Computed values

When La3Pd [Cmcm] is calculated with OFR2, the density of electronic states g(E) within roughly 0.4 eV on either side of the Fermi level is 1.361 states/eV per atom.

When the (110) Nb$_3$In surface [P4/mmm, #123] (7.2 Å slab) is calculated with r2SCAN, the electron work function is 4.60 eV.

We ran PET-OMat-S+D3(BJ) (machine-learned potential) on a sheet of HfS2 [R-3m] (4 layers) and found that its cleaving energy is 0.43 J m-2.

When Li$_\text{Pd}$ in Sc$_2$RhPd [P4/mmm, #123] (1-in-8 replacement) is calculated with HSE03, the density of electronic states g(E) within roughly 0.4 eV on either side of the Fermi level is 0.469 states/eV per atom.

When the (001) surface of Rh2Sn [Pnma] (16.0 Å film) is calculated with PBEsol, the electron work function is 4.65 eV.

When Al$_\text{Ge}$ (site 2 of 2) in SnGeTe$_2$ [Pm, #6] (1-in-8 replacement) is calculated with HSE06, the calculated HOMO-LUMO gap is 0.000 eV.

We ran mBEEF on Sn$_\text{Nb}$ in Nb$_4$N$_5$ [I4/m, #87] (1-in-16 replacement) and found that its density of electronic states g(E) within roughly 0.4 eV on either side of the Fermi level is 0.201 states/eV per atom.

We ran MS0 on In$_\text{Au}$ in Pt$_3$Au [P4/mmm, #123] (doped with 12.5% indium) and found that its density of electronic states g(E) within roughly 0.4 eV on either side of the Fermi level is 1.125 states/eV per atom.

We ran LDA on Bi$_\text{Pb}$ in Tl$_2$Pb$_2$Se$_3$ [P$\bar{1}$, #2] (1-in-8 replacement) (remark: doubtful: it includes the strain energy of another functional's geometry) and found that its substitution energy E$_{sub}$ is 0.71 eV.

When the (100) ZrNbSb surface [Pnma, #62] (14.7 Å slab) is calculated with MACE-MPA-0 (machine-learned potential), the surface energy σ is 1.86 J m-2.

When neutral Ge$_\text{i}$ in Ba$_5$Ge$_2$Bi [I4/mcm, #140] (supercell size: 32 atoms) is calculated with r2SCAN, the density of electronic states g(E) within roughly 0.4 eV on either side of the Fermi level is 0.414 states/eV per atom.

We ran HSEsol on the (100) surface of LaNi2SnP [P4/nmm] (10.6 Å film) and found that its electron work function is 3.84 eV.

We ran r2SCAN+rVV10+SOC on the (0001) Pt$_3$Pd$_2$Zn$_4$ surface [P$\bar{3}$m1, #164] (8.0 Å slab) and found that its electron work function is 5.05 eV.

When Zn$_\text{Cd}$ (site 1 of 3) in Cd$_3$Hg$_5$Se$_8$ [Pm, #6] (1-in-6 replacement) is calculated with r2SCAN+D4, the substitution energy E$_{sub}$ is -0.07 eV.

When the (10$\bar{1}$1) Mn$_2$ZnO$_6$ surface [P$\bar{3}$1m, #162] (11.9 Å slab) is calculated with PBEsol, the mean nearest-neighbour (NN) spacing is 1.793 Å, the separation of the film's two opposite outermost atomic planes is 11.25 Å and the shortest interatomic distance d$_{min}$ is 1.617 Å.

We ran PBEsol on Ti$_5$Ru$_4$Rh [P4/mmm, #123] and found that its density of electronic states g(E) within roughly 0.2 eV on either side of the Fermi level is 0.400 states/eV per atom.

We ran r2SCAN on the (0001) surface of Au2CuZn4 [R-3m] (20.4 Å film) (remark: doubtful) and found that its electron work function is 4.25 eV.

When Ti$_\text{Nb}$ in K$_2$TaNbO$_6$ [Cm, #8] (1-in-4 replacement) is calculated with PBEsol (remark: doubtful), the total spin moment m$_s$ of the cell is 0.439 Bohr magnetons and the largest single-site spin moment (m$_{max}$) is 0.039 Bohr magnetons.

When neutral Y$_\text{Cu}$ in Mg$_{11}$YCu [C2/m, #12] (supercell size: 52 atoms) is calculated with r2SCAN, the average nearest-neighbor outward relaxation at the defect site is 0.198 Å and the maximum change in position of a host atom is 0.251 Å.

We ran PBEsol on LaCuO$_3$ [Pbcm, #57] and found that its volume per atom is 13.6 Å^3/atom. When LaCuO3 (P4/mmm) is measured, the volume is 11.59 Å³/atom (diffraction).

When Cr3Si-type V$_3$Ni is calculated with HSE06, the density of electronic states g(E) within roughly 0.4 eV on either side of the Fermi level is 0.847 states/eV per atom.

When Ge$_2$C [I$\bar{4}$m2, #119] is calculated with r2SCAN, the heat of formation is 0.52 eV/atom.

When I substituting for Se (site 3 of 3) in Tl2SiSe3 [P-1] (5.56% I) is calculated with HSE06, the calculated HOMO-LUMO gap is 1.269 eV, the total spin moment m$_s$ of the cell is 1 Bohr magnetons and the largest single-site spin moment (m$_{max}$) is 0.247 Bohr magnetons.

When Lu$_\text{Ba}$ in double perovskite Ba$_2$CdReO$_6$ (1-in-8 replacement) is calculated with r2SCAN, the density of electronic states g(E) within roughly 0.4 eV on either side of the Fermi level is 0.333 states/eV per atom, the near-E$_F$ spin polarization is 96.25 %, the total spin moment m$_s$ of the cell is 5 Bohr magnetons and the largest single-site spin moment (m$_{max}$) is 0.675 Bohr magnetons.

When the (100) YZrAs surface [P4/nmm, #129] (8.1 Å slab) is calculated with PBEsol, the density of electronic states g(E) within roughly 0.2 eV on either side of the Fermi level is 1.213 states/eV per atom.

We ran r2SCAN+rVV10 on Co$_\text{Fe}$ in fcc iron (doped with 6.25% cobalt) and found that its density of electronic states g(E) within roughly 0.4 eV on either side of the Fermi level is 0.864 states/eV per atom, its near-E$_F$ spin polarization is -70.11 %, its total spin moment m$_s$ of the cell is 43.94 Bohr magnetons and its largest single-site spin moment (m$_{max}$) is 2.912 Bohr magnetons.

We ran PBEsol+DMFT on the (010) WMoGe$_4$ surface [Cmmm, #65] (4.1 Å slab) and found that its calculated E$_g$ is 0.00 eV.

We ran MS-B86bl on the (110) Sn$_3$Se$_4$ surface [C2/m, #12] (7.6 Å slab) and found that its electron affinity is 4.37 eV.

We ran DD-RSH-CAM+SOC on Hf$_\text{Ti}$ (site 1 of 3) in Ti$_5$Pt$_5$Ge$_2$Si$_3$ [Imm2, #44] (doped with 10% hafnium) and found that its calculated widest gap in the density of states around E$_F$ is 1.407 eV and its calculated HOMO-LUMO gap is 1.407 eV.

We ran GFN1-xTB (tight binding) on Al$_2$Ga$_2$NPAs$_2$ [C2, #5] and found that its volume per atom is 19.4 Å^3/atom.

When the (111) Mg$_6$Si$_2$N surface [Fm$\bar{3}$m, #225] (19.5 Å slab) is calculated with r2SCAN, the mean nearest-neighbour (NN) spacing is 2.277 Å, the separation of the film's two opposite outermost atomic planes is 17.23 Å and the shortest interatomic distance d$_{min}$ is 2.062 Å.

We ran PBEsol on the (100) surface of GdAlO3 perovskite [Pnma] (5.3 Å film) and found that its surface energy σ is 1.46 J m-2.